First-principles data

Formula  Space group  System  Theory  Remark  V/N [Å^3/atom]  experimental value
rhombohedral BeCdZn2Te4  R3m  -  r2SCAN meta-GGA  -  28.7  -
Sr3MgCo2O6  C2  -  r2SCAN+rVV10  not the ground state  15.0  -
cubic TiRuNiAl  F-43m  -  HSE06 hybrid DFT  -  13.1  -
monoclinic WO3  P2_1/c  -  MS0  -  13.8  WO3 (P4/nmm): volume = 13.83 Å³/atom (diffraction)
hexagonal TaNi5  P-62m  ε_[0001] = -3%, uniaxial  r2SCAN+SOC  -  11.3  -
tetragonal Ag2AuTlTiTe4  P-42m  -  HSE12  -  33.8  -
tetragonal VNiPt2  P4/mmm  -  r2SCAN meta-GGA  -  13.6  -
NiSi2  Fm-3m  +2.4% biaxial strain in the (111) plane  GFN1-xTB (tight binding)  -  15.3  unstrained NiSi2 (Fm-3m): volume = 13.17 Å³/atom (diffraction)